Ta$_2$Nb$_2$AsP$_3$ in Pmm2, under uniaxial strain of -1.2% in the [100] direction by r²SCAN+rVV10 (remark: doubtful: the k-mesh, or the interpolation on it, may be too coarse) => D(E) averaged from about 0.2 eV below to about 0.2 eV above E$_F$ 0.105 states/eV per atom
tetragonal AgGaS$_2$ by PBEsol => density 4.774 g/cm³, mean nearest-neighbour (NN) spacing 2.344 Å, lattice parameter along the a axis 5.657 Å, lattice parameter c 10.51 Å, average nearest-neighbor distance at the 4-coordinate S site 2.397 Å [experiment: density 4.72 g/cm³ (chalcopyrite, X-ray), a = 5.75, c = 10.29 Å (chalcopyrite, 298 K)]
TaSi2C3 in P3m1, -0.8% biaxial strain in the (0001) plane by PET-MAD-S 1.6 (machine-learned potential) => atomic volume 11.5 Å³/atom
lithium barium strontium chloride (Li$_2$BaSrCl$_6$) in P4/mmm by PBEsol (remark: doubtful) => hole eff. mass (directional harmonic avg.) 0.937 m0
KHF2 in I4/mcm, +1.5% uniaxial strain along [100] by LDA (remark: without LO-TO splitting) => highest phonon wavenumber at q = 0 (without LO–TO splitting) 1751 cm-1 [experiment: unstrained KHF2 (I4/mcm): highest zone-centre phonon 1450 cm⁻¹ (infrared absorption between 90 and 293 K)]
barium aluminum silicide (Ba$_3$Al$_2$Si$_2$) in Immm, (010)-plane biaxial strain: +1% by PBEsol => atomic volume 30.6 Å³/atom [experiment: unstrained Ba3Al2Si2 (Immm): volume 29.86 Å³/atom (diffraction)]
AuCu3-type Pd$_3$Mg by MACE-MPA-0 (machine-learned potential) (remark: without LO-TO splitting) => highest phonon wavenumber at q = 0 (without LO–TO splitting) 229 cm-1
indium gallium arsenide (In$_3$GaAs$_4$) in P$\bar{4}$3m by PBE (remark: doubtful) => G$_H$ 21.03 GPa, Young's modulus (Voigt–Reuss–Hill average) 55.48 GPa, elastic constant C$_{11}$ 71.44 GPa, elastic constant C$_{12}$ 40.93 GPa, elastic constant C$_{44}$ 26.08 GPa, ν$_{VRH}$ 0.319
GeSi5N8 in Pm, +1% biaxial strain in the (010) plane, other dimensions held by HSE06@PBE => calculated band gap 5.46 eV
Cd$_5$HgS$_3$Se$_3$ in Cm, (001)-plane biaxial strain: +1% by PBEsol => average electron effective mass 0.05 m0
W$_2$MoS$_3$Se$_3$, 2D form, +1% equibiaxial in-plane strain by PBE0@PBE (remark: doubtful) => ionization energy 5.95 eV
GeSi7 in I-42m, -1.5% biaxial strain in the (001) plane by Tersoff (force field) => atomic volume 20.0 Å³/atom
LiSbBr$_4$ in R$\bar{3}$m by PET-MAD-S 1.6+D3(BJ) (machine-learned potential) => incompressibility 33 GPa
Sr$_2$CuO$_2$I$_2$ in I4/mmm, under uniaxial strain of -1.6% in the [110] direction by PBE+D3(BJ) (remark: doubtful) => D(E) averaged from about 0.2 eV below to about 0.2 eV above E$_F$ 0.142 states/eV per atom
bct Sn in I4/mmm by PBEsol => D(E) averaged from about 0.2 eV below to about 0.2 eV above E$_F$ 0.514 states/eV per atom, Fermi velocity averaged over the Fermi surface 15.49 10⁵ m/s, elastic constant C$_{11}$ 66.39 GPa, elastic constant C$_{12}$ 50.04 GPa, elastic constant C$_{13}$ 53.89 GPa, elastic constant C$_{33}$ 49.52 GPa
manganese iron platinum nitride (Mn$_6$FePtN$_2$) in P4/mmm by PBE (remark: doubtful) => atomic volume 11.4 Å³/atom
CuPt-ordered InGaP2 in R3m, +0.75% biaxial strain in the (0001) plane by HSE06@PBE => calculated band gap 1.17 eV [experiment: unstrained Ga0.5In0.5P (CuPt-ordered, R3m): band gap 1.85 eV (298 K, ordered alloy, smallest gap observed)]
cubic LaAlO$_3$ by PBEsol+D3(BJ) => calculated minimum direct band gap 3.369 eV [experiment: LaAlO3 (perovskite, R-3c): band gap 5.6 eV]
SrGaAl2Si in P-3m1, +2% uniaxial strain along [1-100], other dimensions held by PBE => D(E) averaged from about 0.2 eV below to about 0.2 eV above E$_F$ 0.329 states/eV per atom, E$_{strained}$ − E$_{unstrained}$ 2.840 meV per atom, uniaxial stress σ (positive in tension) 1.808 GPa
Li2Cu in R3m by PET-OMAD-S (machine-learned potential) (remark: without LO-TO splitting) => highest phonon wavenumber at q = 0 (without LO–TO splitting) 355 cm-1
YNbSe$_2$Te$_2$ in P$\bar{6}$m2 by rev-vdW-DF2 => atomic volume 27.1 Å³/atom
Sc$_2$Ru$_2$AsP in P$\bar{6}$ by PBEsol => formation enthalpy -1.09 eV atom⁻¹
MgCd5Se6 in P3m1 by PBEsol => wavenumber of the lowest-lying optical phonon at the Brillouin zone centre (negative if imaginary) 21.39 cm-1
AuCu2Co in F-43m by PBE => D(E) averaged from about 0.2 eV below to about 0.2 eV above E$_F$ 1.524 states/eV per atom, Fermi velocity averaged over the Fermi surface 1.687 10⁵ m/s, spin polarization near E$_F$ -79.60 %, highest spin moment of any atom 1.752 Bohr magnetons